Compound & Symmetry & Case & experiment & Functional & Remark & Result \\
\hline
AlSb & F$\bar{4}$3m & - & a = 6.14 Å (zincblende, 298 K) & r2SCAN & - & lattice constant a 6.176 Å \\
AlN, layered hexagonal, buckling suppressed by constraint, cation-site dopants Ga (4.17%) and Y (4.17%) & - & 0 GPa, Al$_{44}$Ga$_{2}$Y$_{2}$N$_{48}$ quasirandom supercell, single configuration & - & r2SCAN+rVV10 & not checked against measurements & lattice constant a 3.322 Å; lattice constant c 4.205 Å \\
layered hexagonal (held flat) BeO with Mg on 25% of the cation sites & - & stress-free, one quasi-random Be36Mg12O48 cell & - & PBEsol & not checked against measurements & lattice constant a 2.888 Å; lattice constant c 4.618 Å \\
wurtzite AlN with Mg on 25% of the cation sites and Hf on 25% of the cation sites, with the dopants filling whole columns along c & - & stress-free, Al24Mg12Hf12N48 cell & - & HSE06 & not checked against measurements & lattice constant a 3.329 Å; lattice constant c 4.951 Å \\
cell of 16 SrO formula units in the NaCl structure with 1 Be substituting for Sr & - & R3m, stress-free, axes a$_{pc}$ ≤ b$_{pc}$ ≤ c$_{pc}$ & - & r2SCAN+rVV10 & not checked against measurements & lattice constant a 5.115 Å; lattice constant b 5.115 Å; lattice constant c 5.115 Å; volume per formula unit 33.44 Å³; largest deviation of a cell angle from 90° 0.8 degrees \\
GaN, layered hexagonal, buckling suppressed by constraint, cation-site dopants Zn (12.5%) and Sn (12.5%) & - & 0 GPa, Ga$_{36}$Zn$_{6}$Sn$_{6}$N$_{48}$ quasirandom supercell, single configuration & - & PBEsol & not checked against measurements & lattice constant a 3.355 Å; lattice constant c 4.800 Å \\
layered Ruddlesden-Popper perovskite Sr$_{5}$Sn$_{4}$O$_{13}$ & - & Cmc21, zero stress, ideal RP cell axes, a ≤ b & - & r2SCAN+rVV10 & - & lattice constant a 4.043 Å; lattice constant b 4.043 Å; lattice constant c 36.800 Å; volume per formula unit 300.79 Å³ \\
(110)-oriented SrTiO$_{3}$/SrHfO$_{3}$ perovskite superlattice & - & period of 1 + 3 cation layers, stress-free P21 structure, a ≤ b in pseudocubic notation & - & r2SCAN+rVV10 & not checked against measurements & lattice constant a 4.028 Å; lattice constant b 4.029 Å; lattice constant c 4.059 Å; volume per formula unit 65.88 Å³; mean bond angle at the anions that join octahedra 159.9 degrees; largest deviation of a cell angle from 90° 0.1 degrees \\
rs-ZnO with 8.33 cation% Na and 8.33 cation% Y & - & 0 GPa, Zn$_{40}$Na$_{4}$Y$_{4}$O$_{48}$ quasirandom supercell, single configuration & - & r2SCAN & not checked against measurements & lattice constant a 4.347 Å \\
layered hexagonal phase of AlN with hafnium on 6.25% of the cation sites and a compensating cation-vacancy concentration of 2.08% of those sites, constrained to stay flat & - & in-plane lattice fixed to that of wurtzite (0001) at -1% biaxial strain, one Al$_{44}$Hf$_{3}$N$_{48}$ special quasirandom structure & - & LDA & not checked against measurements & lattice constant a 3.091 Å; lattice constant c 4.489 Å \\
zinc blende AlN with Mg on 8.33% of the cation sites and V on 4.17% of the cation sites & - & stress-free, one quasi-random Al42Mg4V2N48 cell & - & LDA & not checked against measurements & lattice constant a 4.372 Å \\
polar orthorhombic (Pca21) HfO2 with Sc on 9.38% of the cation sites and V on 9.38% of the cation sites & - & stress-free, one quasi-random Hf26Sc3V3O64 cell & - & r2SCAN & not checked against measurements & lattice constant a 5.279 Å; lattice constant b 4.999 Å; lattice constant c 5.049 Å \\
AlN, layered hexagonal, buckling suppressed by constraint, cation-site dopants Be (8.33%) and Sn (8.33%) & - & 0 GPa, Al$_{40}$Be$_{4}$Sn$_{4}$N$_{48}$ quasirandom supercell, single configuration & - & r2SCAN & not checked against measurements & lattice constant a 3.286 Å; lattice constant c 4.288 Å \\
zinc blende AlN with Fe on 4.17% of the cation sites & - & stress-free, one quasi-random Al46Fe2N48 cell & - & LDA & not checked against measurements & lattice constant a 4.347 Å \\
wz-ZnO with a cation-site Be concentration of 8.33% & - & (0001) thin film under +3% biaxial strain, one quasirandom Zn$_{44}$Be$_{4}$O$_{48}$ supercell & - & r2SCAN+rVV10 & not checked against measurements & lattice constant a 3.274 Å; lattice constant c 4.959 Å \\
Ca/Zr co-substituted wurtzite GaN with cation-site fractions of 16.7% Ca and 16.7% Zr & - & (0001) thin film under -2% biaxial strain, one quasirandom Ga$_{32}$Ca$_{8}$Zr$_{8}$N$_{48}$ supercell & - & r2SCAN+rVV10 & not checked against measurements & lattice constant a 3.288 Å; lattice constant c 5.398 Å \\
cubic rocksalt (B1) Zn$_{0.67}$Mg$_{0.33}$O doped with lanthanum on 8.33% of the cation sites, charge-balanced by vacancies on 4.17% of the cation sites & - & 0 GPa, Zn$_{26}$Mg$_{16}$La$_{4}$O$_{48}$ quasirandom supercell, single configuration & - & r2SCAN & not checked against measurements & lattice constant a 4.359 Å \\
Ga-substituted SrZrO$_{3}$ perovskite (2 Ga replacing Zr, 1 O vacancy, 8-f.u. cell) & - & lowest-energy arrangement found, fully relaxed cell, space group Amm2, pseudocubic a ≤ b ≤ c & - & r2SCAN+rVV10 & not checked against measurements & lattice constant a 4.044 Å; lattice constant b 4.044 Å; lattice constant c 4.055 Å; volume per formula unit 66.33 Å³; mean bond angle at the anions that join octahedra 159.3 degrees; largest deviation of a cell angle from 90° 0.1 degrees \\
layered hexagonal (held flat) AlN with Mg on 12.5% of the cation sites and Hf on 12.5% of the cation sites, with the dopants filling whole columns along c & - & stress-free, Al36Mg6Hf6N48 cell & - & r2SCAN & not checked against measurements & lattice constant a 3.369 Å; lattice constant c 4.302 Å \\
rock salt Zn0.67Mg0.33O with S on 4.17% of the anion sites & - & stress-free, one quasi-random Zn32Mg16O46S2 cell & - & LDA & not checked against measurements & lattice constant a 4.235 Å \\
layered hexagonal (held flat) GaN with Mg on 4.17% of the cation sites and Ge on 4.17% of the cation sites & - & stress-free, one quasi-random Ga44Mg2Ge2N48 cell & - & LDA & not checked against measurements & lattice constant a 3.287 Å; lattice constant c 4.644 Å \\
layered hexagonal (held flat) GaN with Mg on 25% of the cation sites and W on 8.33% of the cation sites & - & stress-free, one quasi-random Ga32Mg12W4N48 cell & - & LDA & not checked against measurements & lattice constant a 3.376 Å; lattice constant c 4.525 Å \\
HfC & Fm$\bar{3}$m & - & a = 4.64 Å (powder, X-ray diffraction) & PBEsol & - & lattice constant a 4.613 Å \\
rs-AlN with 25 cation% Mg and 12.5 cation% V & - & 0 GPa, Al$_{30}$Mg$_{12}$V$_{6}$N$_{48}$ quasirandom supercell, single configuration & - & r2SCAN & not checked against measurements & lattice constant a 4.127 Å \\
polar orthorhombic (Pca21) HfO2 with Mg on 6.25% of the cation sites and W on 6.25% of the cation sites & - & stress-free, one quasi-random Hf28Mg2W2O64 cell & - & LDA & not checked against measurements & lattice constant a 5.172 Å; lattice constant b 4.957 Å; lattice constant c 4.986 Å \\
polar o-Hf$_{0.5}$Zr$_{0.5}$O$_{2}$ co-doped on the cation sublattice with Ba (3.12%) and W (3.12%) & - & 0 GPa, Hf$_{15}$Zr$_{15}$BaWO$_{64}$ quasirandom supercell, single configuration & - & r2SCAN & not checked against measurements & lattice constant a 5.298 Å; lattice constant b 5.077 Å; lattice constant c 5.107 Å \\
ZnO, layered hexagonal, buckling suppressed by constraint, cation-site dopants Li (8.33%) and B (8.33%) & - & 0 GPa, Zn$_{40}$Li$_{4}$B$_{4}$O$_{48}$ quasirandom supercell, single configuration & - & r2SCAN & not checked against measurements & lattice constant a 3.351 Å; lattice constant c 4.533 Å \\
polar o-HfO$_{2}$ co-doped on the cation sublattice with Y (6.25%) and W (3.12%) & - & 0 GPa, Hf$_{29}$Y$_{2}$WO$_{64}$ quasirandom supercell, single configuration & - & HSE06 & not checked against measurements & lattice constant a 5.259 Å; lattice constant b 5.049 Å; lattice constant c 5.076 Å \\
Hf/C co-doped AlN (2.08% Hf on metal sites, 2.08% C on anion sites) constrained to the flat-layered hexagonal geometry & - & 0 GPa, Al$_{47}$HfCN$_{47}$ quasirandom supercell, single configuration & - & PBEsol & not checked against measurements & lattice constant a 3.312 Å; lattice constant c 4.167 Å \\
layered hexagonal phase of Zn$_{0.67}$Mg$_{0.33}$O with aluminum on 4.17% of the cation sites and a compensating cation-vacancy concentration of 2.08% of those sites, constrained to stay flat & - & 0 GPa, Zn$_{29}$Mg$_{16}$Al$_{2}$O$_{48}$ quasirandom supercell, single configuration & - & PBEsol & not checked against measurements & lattice constant a 3.436 Å; lattice constant c 4.338 Å \\
layered hexagonal (held flat) Al0.67Sc0.33N with Zn on 8.33% of the cation sites and Si on 8.33% of the cation sites & - & stress-free, one quasi-random Al24Sc16Si4Zn4N48 cell & - & LDA & not checked against measurements & lattice constant a 3.405 Å; lattice constant c 4.247 Å \\
coherent periodic TiO$_{2}$/SnO$_{2}$ multilayer in the anatase structure with (100)-oriented layers & - & 3 and 1 cation planes in turn, stress-free, space group Pmma, the ideal anatase cell's axes & - & PBEsol & not checked against measurements & lattice constant a 3.785 Å; lattice constant b 3.854 Å; lattice constant c 9.845 Å; volume per formula unit 35.90 Å³ \\